Calculated properties

crystal, symmetry, system, experiment, functional, remark, result
β-trilithium tantalate, C2/c, "Re-for-Ta substitution (ReTa), 1 in 4", undoped Li3TaO4 (C2/c): smallest direct gap = 4.85 eV (diffuse reflectance), GW (G₀W₀@r2SCAN), doubtful, calculated largest spacing between adjacent energy levels near the Fermi level 2.463 eV
VCo2Ga, Fm-3m, -, "saturation moment per atom = 0.4825 μB (L2_1 cubic full Heusler, 0 K, vibrating sample magnetometry)", r2SCAN meta-GGA, -, magnetization M 0.50 μ_B/atom
Au₄C₆Se₃S₃, P1, -, -, PET-OMAD-S (machine-learned potential), -, compression modulus 26 GPa
Ti₆CoS₂ (101̄0), P6̄2m, 5.8 Å film, -, DFT (PBEsol), -, mean NN distance 2.438 Å; distance between the top and bottom atomic planes of the slab 4.300 Å; shortest interatomic distance d_min 2.352 Å
MnFe₄Ni, Amm2, -, -, HSE06 hybrid DFT, -, magnetization M 2.65 μ_B/atom
SrNiGe₂ (001), Cmcm, 4.2 Å film, -, DFT-LDA, doubtful: it includes the strain energy of another functional's geometry, γ_surf 1.23 J m⁻²
Rb2SrSn2S4, C2/m, -, -, DFT (PBEsol), -, harmonic average of the effective mass of holes over crystal directions 0.501 m_0
TaWSe₃Te, P6̄m2, "neutral Ta vacancy (VTa), 36-atom cell", -, r2SCAN+rVV10, -, mean outward displacement of first-shell atoms from the defect site 0.001 Å; largest displacement magnitude among host-lattice atoms 0.175 Å
Ru₄Co, -, "(0001)-cut slab, about 11 Å thick ({111} on the underlying cubic axes), with Cu for the outermost Ru", -, PBEsol+SOC, -, DOS near EF (about ±0.2 eV) 1.255 states/eV per atom; highest spin magnetic moment among all atomic sites 0.974 μ_B; maximum absolute site-resolved orbital moment m_orb 0.049 μ_B
Ti₉Zn₃CN₂, P3̄m1, -, -, HSE06 hybrid DFT, doubtful: it includes the strain energy of another functional's geometry, formation enthalpy -0.82 eV per atom
CrRhAs, P31m, "Mo-for-Cr substitution (MoCr), 1 in 9", -, r2SCAN meta-GGA, not the ground state, lattice constant a 6.453 Å; cell parameter along the c axis 3.756 Å; mean dopant-site bond length (CN = 11) 2.841 Å; relative change in mean atomic volume -0.165 %
Hf3Zr3S2Se10, Cm, -, -, HSE06+D3, -, crystallographic density Dx 6.053 g/cc; mean NN distance 2.606 Å; lattice constant a 14.15 Å; lattice constant b 11.20 Å; cell parameter along the c axis 6.468 Å; conventional unit cell angle β 117.2 deg
ordered Si₀.₅Sn₀.₅, Fmmm, -, -, r2SCAN meta-GGA, -, mean atomic volume 28.5 Å^3/atom
divanadium pentoxide, P2₁/c, "N-for-O substitution (N_O) (site 3 of 3), 10% N", -, MVS, -, calculated electronic gap between occupied and empty levels 0.940 eV
CoPdNi (100), C2/m, 5.3 Å film, -, PBEsol+DMFT, -, largest screened d-shell local moment in the paramagnetic phase 1.638 μ_B; maximum short-time (τ = 0) d-shell moment 1.881 μ_B
germanium disulphide, I4̄2d, "Br-for-S substitution (BrS), 1 in 32", "undoped GeS2 (amorphous, glass): optical gap = 3.2 eV (approximate)", HISS, -, calculated largest spacing between adjacent energy levels near the Fermi level 2.280 eV; calculated electronic gap between occupied and empty levels 1.147 eV; total magnetization of the cell 1 μ_B; highest spin magnetic moment among all atomic sites 0.128 μ_B